Task: estimate the SevenNet-l3i5 (machine-learned potential) result for MgZrNi2 (space group Amm2).
Answer: E_form -0.32 eV atom⁻¹

Task: estimate the DFT (LDA) result for ZrTiGe2Te2 (space group P4mm).
Answer: E_form -0.77 eV atom⁻¹

Q: What does mBEEF give for Sr5CdO6 (space group C2/m)?
A: The volume per atom is 16.8 Å^3/atom.

Task: estimate the DFT (LDA) result for Cu3Au-type TiPt3.
Answer: near-Fermi-level density of states (DOS, window half-width ≈ 0.2 eV) 0.431 states/eV per atom and average band velocity magnitude at E_F 2.617 10⁵ m/s

Task: estimate the PET-OMAD-S (machine-learned potential) result for NaCu2PSe2S2 (space group Fmm2).
Answer: volume per atom 20.0 Å^3/atom

Q: What does DFT-HSE06 give for MgRh5 (space group P-62m) ((0001) plane strained biaxially by +1%)?
A: The volume per atom is 14.0 Å^3/atom.

Q: What does SevenNet-l3i5 (machine-learned potential) give for Y2AsO2 (space group I4/mmm)?
A: The bulk modulus B_0 is 67 GPa.

Task: estimate the LAK result for SbBPAs (space group Pmm2).
Answer: near-Fermi-level density of states (DOS, window half-width ≈ 0.2 eV) 0.164 states/eV per atom and average band velocity magnitude at E_F 9.437 10⁵ m/s

Q: What does rVV10 give for InClBr2 (space group P1) (remark: without LO-TO splitting)?
A: The highest Γ-point phonon frequency is 238 cm^-1.

Q: What does GW (G₀W₀@r2SCAN) give for Zr3N4 (space group Fd-3m)?
A: The calculated E_g (direct) is 1.435 eV.
In the lab, Zr3N4 (cubic (c-Zr3N4), I-43d) shows a band gap of 1.6 eV.

Task: estimate the r2SCANh result for FrRbAg2Te2 (space group P-3m1).
Answer: calculated energy band gap 1.37 eV

Task: estimate the DFT-r2SCAN result for MoSi2-type Ti2Zn.
Answer: E_form -0.19 eV atom⁻¹

Task: estimate the DFT-PBEsol result for ordered BaIn0.5Al1.5 (space group Cm).
Answer: volume per atom 27.3 Å^3/atom

Q: What does PET-OMAD-S (machine-learned potential) give for CoAl4 (space group I4/mmm)?
A: The volume per atom is 14.2 Å^3/atom.

Task: estimate the r2SCAN+D3(BJ) result for CrVO4-type GaPO4 (space group Cmcm).
Answer: E_form -2.32 eV atom⁻¹
When GaPO4 (trigonal, P3121) is measured, the formation enthalpy is -2.441 eV/atom.

Task: estimate the DFT-HSE06 result for ZnAl3 (space group C2/m) (remark: without LO-TO splitting).
Answer: highest Γ-point phonon frequency 313 cm^-1

Task: estimate the RS-DDH result for NaBiTi2O6 (space group Pmm2).
Answer: calculated E_g (direct) 5.239 eV
In the lab, Bi0.5Na0.5TiO3 (rhombohedral perovskite, R3c) shows a band gap of 3.3 eV.

Task: estimate the DFT-PBEsol result for AgNaSn2Cl6 (space group R3).
Answer: CBM effective mass 0.94 mₑ

Q: What does DFT-r2SCAN give for ordered HgSe0.25Te0.75 (space group P-4m2)?
A: The min. optical phonon freq. at Γ (imag. as negative) is 12.37 cm^-1.

Task: estimate the DFT-r2SCAN result for Mg2SiO4 (space group P-3m1).
Answer: volume per atom 10.4 Å^3/atom
Experiment gives Mg2SiO4 (Pnma) a volume of 10.34 Å³/atom (diffraction).

Task: estimate the TASK result for Sc2NbZn (space group P4/mmm) ((100) plane strained biaxially by -2.4%).
Answer: calculated energy band gap 0.00 eV

Task: estimate the DFT-HSE06 result for RuPtO4 (space group Cmmm) ((001) plane strained biaxially by +2.4%) (remark: doubtful: the run may have ended in a false, metastable or unconverged electronic or spin state; without LO-TO splitting).
Answer: highest Γ-point phonon frequency 723 cm^-1

Task: estimate the DFT-r2SCAN result for CrCoPd2 (space group P4/mmm).
Answer: largest single-site spin moment (m_max) 3.344 μ_B

Task: estimate the mBEEF result for LaSc2NC2 (space group P-3m1).
Answer: E_form -0.49 eV atom⁻¹